First-principles data

## TaWN2 (space group P3m1)
MACE-MPA-0 (machine-learned potential) results
atomic volume: 12.2 Å³ per atom

## orthorhombic PdPtMgCa2 (space group Imm2)
SevenNet-l3i5 (machine-learned potential) results
atomic volume: 22.8 Å³ per atom

## monoclinic Nb2As3P (space group C2/m)
MACE-MPA-0 (machine-learned potential) results
atomic volume: 17.6 Å³ per atom

## Pb5S3Te2 (space group R-3m)
MACE-MPA-0 (machine-learned potential) results
atomic volume: 30.4 Å³ per atom

## hexagonal AlAg (space group P-6m2)
PET-OMat-S (machine-learned potential) results
atomic volume: 16.8 Å³ per atom
expt.: AlAg (R-3m): volume = 17.18 Å³/atom (diffraction)

## cubic AuNb (space group Pm-3m)
PBEsol results
atomic volume: 17.6 Å³ per atom

## hexagonal Al2SeS (space group P6_3mc)
PET-OMAD-S+D3(BJ) (machine-learned potential) results
atomic volume: 21.9 Å³ per atom

## Cd3Br4Cl2 (space group P-1)
rev-vdW-DF2 results
atomic volume: 27.9 Å³ per atom